DFT results

VTi5Ge2B (Amm2)
functional: r2SCAN
cell volume per atom: 14.6 Å3/atom

CrCoZnO4 (P-4m2)
functional: r²SCAN+U
cell volume per atom: 9.8 Å3/atom

HgSe (P4)
functional: r2SCAN
cell volume per atom: 43.4 Å3/atom
observed: HgSe (F-43m): volume = 28.07 Å³/atom (diffraction)

Zr5Sn3Ge (P63/mcm)
functional: PBE
cell volume per atom: 21.6 Å3/atom

VRa11O13 (P4/mmm)
functional: r²SCAN+U
cell volume per atom: 21.5 Å3/atom

RhMg8Gd (P4/m)
functional: r2SCAN
cell volume per atom: 22.0 Å3/atom

Na2InBi (Fm-3m)
functional: r2SCAN
cell volume per atom: 27.4 Å3/atom

AuCu2LaSi (I4mm)
functional: r2SCAN
cell volume per atom: 18.4 Å3/atom

Co3Ta3B2P (P-62m)
functional: r2SCAN
cell volume per atom: 11.5 Å3/atom

Ba(N3)2 (P21/m)
functional: r2SCAN
cell volume per atom: 16.2 Å3/atom

Cs2InGaBr6 (Fm-3m)
functional: r²SCAN+rVV10
cell volume per atom: 34.7 Å3/atom

TlNaSe2 (R-3m)
functional: r²SCAN+rVV10
cell volume per atom: 24.9 Å3/atom